Calculated properties

| crystal | space group | case | functional | volume [Å³ per atom] | experimental value |
|---|---|---|---|---|---|
| L12 Pd3Au | - | -2% biaxial strain in the (110) plane | DFT (r2SCAN) | 15.4 | - |
| W3MoGeSi7 | Imm2 | -1.2% biaxial strain in the (001) plane | DFT-PBEsol | 13.3 | - |
| Zn2SSe | P-4m2 | -0.5% uniaxial strain along [100] | DFT-PBEsol | 20.7 | - |
| GaAlAsSb | R3m | - | DFT-PBE | 26.7 | - |
| Ti3C2Ge | P6_3/mmc | - | PET-OMAD-S (machine-learned potential) | 12.0 | - |
| ZrSnS4 | P2/m | at 1 GPa | PET-MAD-S 1.6+D3(BJ) (machine-learned potential) | 22.3 | - |
| cubic PbTiO3 | Pm-3m | - | PBE+rVV10L | 12.4 | PbTiO3 (P4mm): volume 12.63 Å³/atom (diffraction) |
| GeSb2Se4 | I-4m2 | - | PW91 | 27.3 | - |
| CrNbS4 | Cmmm | +2% uniaxial strain along [001] | DFT-PBEsol | 18.5 | - |
| BaSrZnAs2 | P3m1 | - | DFT-PBE | 30.6 | - |
| Cd2InGaO5 | P6_3/mmc | +0.8% biaxial strain in the (10-10) plane | DFT-PBE | 14.2 | - |
| BaZn2As2 | Pnma | -1.5% uniaxial strain along [100] | PET-OMAD-S+D3(BJ) (machine-learned potential) | 21.4 | unstrained BaZn2As2 (Pnma): volume 23.19 Å³/atom (diffraction) |
| B2 AuZn | Pm-3m | - | r2SCAN+rVV10 | 15.5 | volume 15.48 Å³/atom (diffraction) |
| Pb2WO5 | C2/m | - | DFT-PBEsol | 17.4 | - |
| Li2TaNbO6 | Amm2 | -1.5% biaxial strain in the (100) plane | PET-OMat-S (machine-learned potential) | 14.1 | - |
| HfSnO4 | P2_1/m | +1% biaxial strain in the (010) plane | DFT-PBEsol | 11.7 | - |
| Ag | Fm-3m | - | DFT-PBE | 17.8 | volume 16.87 Å³/atom (diffraction) |
| Al2AsSb | R3m | +0.8% biaxial strain in the (10-10) plane | MACE-MPA-0+D3(BJ) (machine-learned potential) | 25.7 | - |
| NbN | I4_1md | - | DFT (r2SCAN) | 10.9 | NbN (Fm-3m): volume 10.57 Å³/atom (diffraction) |
| InGaAl2O6 | Cm | - | PBE+D3(BJ) | 10.8 | - |
| Nb3CoPd2Ge3 | Amm2 | - | SevenNet-0 (machine-learned potential) | 15.6 | - |
| Hf3Co2PtPb3 | P-6 | - | DFT-PBE | 19.0 | - |
| GeCoSi | F-43m | - | SevenNet-0 (machine-learned potential) | 13.8 | - |
| gamma-TiCu | P4/nmm | at 8 GPa | DFT-PBE | 13.7 | TiCu (P4/nmm) at ambient pressure: volume 14.22 Å³/atom (diffraction) |
| CeNiSn | Pnma | started as Pna21 | PET-OMat-S (machine-learned potential) | 21.4 | volume 21.77 Å³/atom (diffraction) |
| cubic BaZrO3 | Pm-3m | - | PET-OMAD-S (machine-learned potential) | 14.6 | volume 14.73 Å³/atom (diffraction) |
| In2AlSb3 | I-4m2 | - | DFT-PBE | 34.3 | - |
| Hf2Pt2S7Se | Cm | - | PET-MAD-S 1.6 (machine-learned potential) | 21.9 | - |
| Mg3ZnO4 | Pm-3m | - | PET-OMAD-S+D3(BJ) (machine-learned potential) | 9.2 | - |
| 1T-SnSe2 | P-3m1 | - | PBE+D3(BJ) | 25.6 | volume 25.74 Å³/atom (diffraction) |
| Ru2NiAl3 | Pmmm | - | DFT (LDA) | 12.5 | - |
| Mo2S3Te | P3m1 | - | PBE+D3(BJ) | 18.8 | - |